Simulation summary

triclinic NbS2Br2 (P-1); r2SCAN+D4; formation energy from the elements: -1.02 eV per atom
tetragonal Bi6O4S5 (I4/mmm); r2SCAN+rVV10; formation energy from the elements: -0.89 eV per atom
trigonal Sc2WO6 (P-31m); DFT-r2SCAN; formation energy from the elements: -3.10 eV per atom
tetragonal Nb2Au3Cd2 (I4/mmm); r2SCAN+rVV10; formation energy from the elements: -0.10 eV per atom
cubic PdCuBe2 (Fm-3m); DFT-PBE; formation energy from the elements: -0.32 eV per atom
orthorhombic Ba3O2Te (Immm); DFT-r2SCAN; formation energy from the elements: -2.56 eV per atom
tetragonal GaPBr4Cl4 (P-4m2); r2SCAN+D4; formation energy from the elements: -0.84 eV per atom
Hf2S (P63/mmc); HSE06+D3; formation energy from the elements: -1.27 eV per atom
orthorhombic Tm3ScTe6 (Fdd2); DFT-r2SCAN; formation energy from the elements: -1.59 eV per atom
orthorhombic TiP2Se2S4 (Fdd2); DFT-r2SCAN; formation energy from the elements: -0.64 eV per atom
CuAu-ordered CuGaS2 (P-4m2); DFT-HSE06; formation energy from the elements: -0.72 eV per atom
orthorhombic TlI3 (Pnma); r2SCAN+rVV10; formation energy from the elements: -0.38 eV per atom
rhombohedral Na2(N3)(OCN) (R3m); DFT-r2SCAN; formation energy from the elements: -0.58 eV per atom
hexagonal ThMg2 (P63/mmc); DFT-r2SCAN; formation energy from the elements: 0.00 eV per atom [lab value: ThMg2 (phase not stated): formation enthalpy = -7.5 kcal/mol, or -0.108 eV/atom (298 K)]
hexagonal CuTe (P63/mmc); r2SCAN+rVV10; formation energy from the elements: 0.01 eV per atom [lab value: CuTe (Pmmn): formation enthalpy = -23.5 kJ/mol (give or take 0.016, at 298 K, from the electromotive force of cells)]
BeSiP2 (Pna21); DFT-r2SCAN; formation energy from the elements: -0.44 eV per atom
hexagonal TlYSe2 (P63/mmc); r2SCAN+rVV10; formation energy from the elements: -1.57 eV per atom
monoclinic Cs2SrHfO4 (Pc); DFT-r2SCAN; formation energy from the elements: -2.71 eV per atom
orthorhombic TlCuHfSe3 (Cmcm); r2SCAN+rVV10; formation energy from the elements: -0.99 eV per atom
monoclinic Ag2IF·H2O (P21); r2SCAN+rVV10; formation energy from the elements: -0.90 eV per atom
orthorhombic Sn2IF3 (C2221); DFT-r2SCAN; formation energy from the elements: -1.95 eV per atom
orthorhombic ScHf2Ru3Si3 (Amm2); r2SCAN+rVV10; formation energy from the elements: -0.99 eV per atom
rhombohedral AlGeSe (R-3m); optB86b-vdW; formation energy from the elements: -0.50 eV per atom
orthorhombic ordered Mg0.5Cd0.5 (Pmma); DFT-r2SCAN; formation energy from the elements: -0.10 eV per atom [lab value: formation enthalpy = -16.7 kJ/mol for CdMg (298 K)]